DFT results

1. chalcopyrite AgAlS2, (110) surface plane, film thickness 6.0 Å: HSE06 hybrid DFT theoretical bandgap 2.76 eV [measured: bulk AgAlS2 (I-42d): band gap 3.13 eV (single crystal, room-temperature gap)]
2. NaSnN (space group P63mc), (11-20) surface, 10.0 Å film: HSE06 hybrid DFT theoretical bandgap 1.32 eV